When F7K3Si (space group P4/mbm, tetragonal) is calculated with r2SCAN+rVV10, the static dielectric constant is 6.7.
When Li2CuSb (space group F-43m) is calculated with r2SCAN+rVV10, the volume is 15.4 Å³/atom.
We ran HSE06+D3 on AlSSi (space group R-3m, rhombohedral) and found that its volume is 20.6 Å³/atom.
When C4Ti3W (space group R-3m, rhombohedral) is calculated with DFT (r2SCAN), the magnetic moment is 0.00 μB/atom.
When BaClO2Sb (space group Cmcm, orthorhombic) is calculated with DFT (r2SCAN), the density is 5.15 g/cm³, the energy above competing phases is -49 meV/atom and the cohesive energy is 4.64 eV/atom.
In experiments on BeLiP (P4/nmm), the volume is 13.15 Å³/atom (diffraction). We ran hybrid DFT (HSE06) on BeLiP (space group P4/nmm, tetragonal) and found that its volume is 12.9 Å³/atom.
When AgCd2InSe4 (space group Pmn21, orthorhombic) is calculated with r2SCAN+rVV10, the density-of-states mass of the electrons is 0.09 mₑ, the electron mass in the lightest direction is 0.09 mₑ, the electron mass in the heaviest direction is 0.10 mₑ, the electrons' distance to the next band at their edge is 1.43 eV, the density-of-states mass of the holes is 1.22 mₑ and the hole mass in the lightest direction is 0.66 mₑ.
We ran DFT (r2SCAN) on CdPPt5 (space group P4/mmm, tetragonal) and found that its resistivity at 300 K is 15.4 μΩ cm.
When BrClNbO (space group C2/c, monoclinic) (gap: HSE06, wavelength: 496, thickness: 500) is calculated with r2SCAN with independent particles and HSE06's gap, where absorption reaches 1 per μm (remark: 0.32 eV above the gap), the photon energy at which absorption reaches 1 per μm is 2.14 eV.
Experiment gives LiAl (Fd-3m) a density of 1.725 g/cm³ (δ, cubic). We ran DFT (r2SCAN) on β-LiAl (space group Fd-3m) and found that its density is 1.77 g/cm³, its energy above competing phases is -16 meV/atom, its cohesive energy is 2.78 eV/atom and its states at Fermi level is 0.16 per eV per atom.
We ran DFT (r2SCAN) on SnTa2O6 (space group C2/c) and found that its density is 8.20 g/cm³, its energy above competing phases is -28 meV/atom and its cohesive energy is 6.77 eV/atom.
We ran r2SCAN+rVV10 on GeMgTe2 (space group R-3m, rhombohedral) and found that its volume is 26.4 Å³/atom.
When GeO4Sn (space group P2/c, monoclinic) is calculated with DFT (r2SCAN), the magnetic moment is 0.00 μB/atom.
We ran r2SCAN+rVV10 on SrPtGa6 (space group P4/mmm) and found that its highest plasma frequency of any direction is 6.08 eV and its difference between the highest and the lowest plasma frequency is 2.38 eV.
We ran DFT (r2SCAN) on GaGeK (space group P63/mmc, hexagonal) and found that its computed least direct gap is 0.62 eV.
When BaBeO4Ti (space group P3, trigonal) is calculated with hybrid DFT (HSE06), the computed band gap is 5.25 eV.
We ran hybrid DFT (HSE06) on BaNa2P2Rb2 (space group R-3m, rhombohedral) and found that its computed band gap is 0.70 eV.
When AgF2I (space group R-3m, rhombohedral) is calculated with r2SCAN+D4, the density is 5.32 g/cm³ and the energy above competing phases is 206 meV/atom.
When N2Pb2Sr (space group P-3m1, trigonal) is calculated with DFT (r2SCAN), the magnetic moment is 0.00 μB/atom.
We ran DFT (r2SCAN) on BaCl2O8 (space group Fddd, orthorhombic) and found that its computed band gap is 6.25 eV.
When Li4O3Zn (space group I-4m2, tetragonal) is calculated with r2SCAN+rVV10, the volume is 8.9 Å³/atom.
We ran DFT (r2SCAN) on LiZn12 (space group I4/mmm) and found that its bulk modulus is 77 GPa.
We ran r2SCAN+rVV10 on CuOPTh (space group P4/nmm, tetragonal) and found that its volume is 15.6 Å³/atom.
When NiSb3Zr5 (space group P63/mcm, hexagonal) is calculated with DFT (r2SCAN), the volume is 20.6 Å³/atom.
When Bi3GaSe6 (space group C2, monoclinic) is calculated with r2SCAN+rVV10, the magnetic moment is 0.00 μB/atom.
When Zr4CN3 (space group R-3m) is calculated with DFT (r2SCAN), the computed band gap is 0.00 eV.
When SrSeBr (space group P21/c) is calculated with DFT (r2SCAN), the volume is 29.5 Å³/atom.
We ran r2SCAN+rVV10 on CsLaS2 (space group R-3m, rhombohedral) and found that its formation energy is -2.19 eV/atom.
We ran a learned potential, quasi-harmonic to first order, on a structure that the potential relaxed and DFT didn't on BrLaTe (space group Pnma, orthorhombic) and found that its mean linear thermal expansion at 300 K by a learned potential is 13.7 10⁻⁶/K, its mean linear thermal expansion from 300 to 1000 K by a learned potential is 14.0 10⁻⁶/K, its mean Grüneisen parameter at 300 K by a learned potential is 1.84, its thermal pressure coefficient at 300 K by a learned potential is 2.51 MPa/K, its thermal expansion along a at 300 K by a learned potential is 15.5 10⁻⁶/K and its thermal expansion along b at 300 K by a learned potential is 11.1 10⁻⁶/K.
When Cd6Rb (space group P-31m, trigonal) is calculated with r2SCAN+rVV10, the density is 6.08 g/cm³, the energy above competing phases is 65 meV/atom, the cohesive energy is 1.29 eV/atom and the states at Fermi level is 0.24 per eV per atom.
We ran linear response in r2SCAN on carrollite (Co2CuS4) and found that its electron-phonon coupling λ is 0.53.
When AlBaPt (space group P213, cubic) is calculated with DFT (r2SCAN), the share of sunlight that a flat surface absorbs is 52 %, the plasmonic quality −ε1/ε2 at 633 nm is 0.00, the reflectance at 633 nm is 41 %, the transmittance of daylight through a film 10 nm thick is 28 % and the contrast of the reflectance between polarisations at 633 nm is 0 points.